We ran hybrid DFT (HSE06) on monoclinic C<sub>12</sub>H<sub>14</sub>O<sub>4</sub>S in P2<sub>1</sub> and found that its calculated band gap is 4.76 eV.
We ran hybrid DFT (HSE06) on orthorhombic LiAgMgF<sub>4</sub> in Imma and found that its calculated band gap is 4.26 eV.
When trigonal Ca<sub>2</sub>H<sub>3</sub>Cl in P-3m1 is calculated with hybrid DFT (HSE06), the calculated band gap is 2.56 eV.
When tetragonal In<sub>2</sub>Se<sub>2</sub>S in I4<sub>1</sub>md is calculated with hybrid DFT (HSE06), the calculated band gap is 2.35 eV.
When orthorhombic Ca<sub>2</sub>CuP in Amm2 is calculated with DFT (r2SCAN), the calculated band gap is 0.00 eV.
We ran hybrid DFT (HSE06) on KMgPuCl6 in P-31c and found that its calculated band gap is 3.62 eV.
When Cs2HgGaI3 in Immm is calculated with hybrid DFT (HSE06), the calculated band gap is 0.16 eV.
We ran hybrid DFT (HSE06) on monoclinic Cs<sub>3</sub>Sr<sub>2</sub>PuO<sub>6</sub> in C2/m and found that its calculated band gap is 3.12 eV.
When orthorhombic Sr<sub>3</sub>LaCr<sub>2</sub>O<sub>8</sub> in Amm2 is calculated with r2SCAN+U, the calculated band gap is 0.33 eV.
When cubic CrMnCoGa in F-43m is calculated with DFT (r2SCAN), the calculated band gap is 0.00 eV.
When tetragonal YAsS in P4/nmm is calculated with DFT (r2SCAN), the calculated band gap is 0.00 eV.
When Rb2AgInCl6 in R-3, No. 148 is calculated with hybrid DFT (HSE06), the calculated band gap is 2.61 eV.
We ran DFT (r2SCAN) on rhombohedral Zr<sub>2</sub>Ti<sub>3</sub>Ru in R-3m and found that its calculated band gap is 0.00 eV.
When hexagonal SrAl<sub>2</sub>O<sub>4</sub> in P6<sub>3</sub> is calculated with hybrid DFT (HSE06), the calculated band gap is 5.83 eV. As measured, SrAl2O4 (P21) has an optical gap of 6.5 eV (onset of fundamental absorption in VUV spectra).
We ran DFT (r2SCAN) on Mn10Ge3Si3 in P-62m and found that its calculated band gap is 0.00 eV.
We ran DFT (r2SCAN) on tetragonal YTaPd<sub>6</sub> in P4/mmm and found that its calculated band gap is 0.00 eV.